Simulation summary

With DFT-LDA, we obtain for calcium tungsten oxide (space group P2/c, monoclinic) a volume of 12.0 Å³ per atom. Measurements on CaWO4 (I41/a) find a volume of 13.03 Å³/atom (diffraction).

Calculations on CuGaZn (space group P4/nmm) with DFT (PBEsol) yield a volume of 15.4 Å³ per atom.

With PET-OMat-S (machine-learned potential), we obtain for Zn3Al (space group P-1, triclinic) a volume of 15.7 Å³ per atom.

With DFT (PBEsol), we obtain for K2LiGaF6 (space group Fm-3m) a volume of 12.6 Å³ per atom.

With HISS, we obtain for BaAg3Pb (space group I4mm, tetragonal) a volume of 27.6 Å³ per atom.

With r2SCAN+rVV10, we obtain for AgHSe (space group Aem2, orthorhombic) (biaxially strained by +1% in the (100) plane) a volume of 20.2 Å³ per atom.

Calculations on chalcopyrite ZnSnN2 (space group I-42d) with DFT (PBEsol) yield a volume of 13.4 Å³ per atom.

Calculations on Mg2Sc6O (space group Fm-3m, cubic) with MS1 yield a volume of 21.3 Å³ per atom.

Calculations on K2LaBiS4 (space group P2/m, monoclinic) with r2SCAN0 yield a volume of 28.0 Å³ per atom.

With HSE06 hybrid DFT, we obtain for Sn2Si3C4Ge (space group R3m) (at 6 GPa) a volume of 13.8 Å³ per atom.

With WC, we obtain for Na2YBiTe4 (space group P2/m, monoclinic) a volume of 31.7 Å³ per atom.

With WC, we obtain for K2MoOF5 (space group I4mm, tetragonal) a volume of 16.0 Å³ per atom.

With BEEF-vdW, we obtain for TaSiC2 (space group P63mc, hexagonal) a volume of 12.4 Å³ per atom.

Calculations on ordered InP0.4As0.4Sb0.2 (space group I-4m2, tetragonal) with DFT-LDA yield a volume of 27.4 Å³ per atom.

Calculations on Al2AuCu9 (space group P-3m1, trigonal) with DFT (PBEsol) yield a volume of 12.3 Å³ per atom.

With r2SCAN+SOC, we obtain for CsTlSnCl5Br (space group Imm2, orthorhombic) a volume of 31.1 Å³ per atom.

Calculations on Mn5Pt (space group Cmmm) with PET-OMat-S (machine-learned potential) yield a volume of 12.9 Å³ per atom.

Calculations on ScW2B6 (space group P6/mmm, hexagonal) with DFT (PBEsol) yield a volume of 8.8 Å³ per atom.

With HSE06 hybrid DFT, we obtain for Cs2Rb6TeSe3 (space group Fmm2) a volume of 47.6 Å³ per atom.

With r2SCAN meta-GGA, we obtain for Ga3PSb2 (space group P3m1, trigonal) a volume of 25.9 Å³ per atom.

With rigid-ion Morse (force field), we obtain for Mg5Zn2O7 (space group I4/mmm) (at 2.5 GPa) a volume of 9.3 Å³ per atom.

Calculations on zinc gallate (space group Imma, orthorhombic) with r2SCAN meta-GGA yield a volume of 10.3 Å³ per atom.

With r2SCAN meta-GGA, we obtain for MnCoNi4 (space group Pmmm, orthorhombic) a volume of 11.0 Å³ per atom.

With r2SCAN meta-GGA, we obtain for LiCd2InTe2Se2 (space group Fmm2, orthorhombic) a volume of 30.8 Å³ per atom.

Calculations on tetranickel nitride (space group Pm-3m, cubic) with OFR2 yield a volume of 10.0 Å³ per atom.

With r2SCAN meta-GGA, we obtain for zinc(II) oxide (space group R3m, rhombohedral) a volume of 11.8 Å³ per atom. Measurements on ZnO (P63mc) find a volume of 11.90 Å³/atom (293 K, diffraction).

Calculations on InSbS3 (space group Cmc21) (+1.2% uniaxial strain along [010]) with r2SCAN+D3(BJ)-ATM yield a volume of 24.1 Å³ per atom.

With PET-OMat-S (machine-learned potential), we obtain for NiIr2 (space group P-3m1) a volume of 13.5 Å³ per atom.

Calculations on BaRh (space group P63/mmc, hexagonal) with MACE-MPA-0 (machine-learned potential) yield a volume of 31.5 Å³ per atom.

With DFT-LDA, we obtain for CaAg2SiSe3S (space group P1, triclinic) (remark: doubtful: it relaxed to a cell whose proportions differ from the given one's by over 8%) a volume of 22.0 Å³ per atom.

Calculations on copper aluminum sulfide (space group P63/mmc, hexagonal) (uniaxial strain ε = -1.2% along [11-20]) with r2SCAN+D3(BJ)-ATM yield a volume of 18.1 Å³ per atom. In experiments on unstrained CuAlS2 (I-42d), the volume is 18.57 Å³/atom (diffraction).

With SevenNet-l3i5 (machine-learned potential), we obtain for scandium tantalate (space group C2/m, monoclinic) a volume of 14.0 Å³ per atom.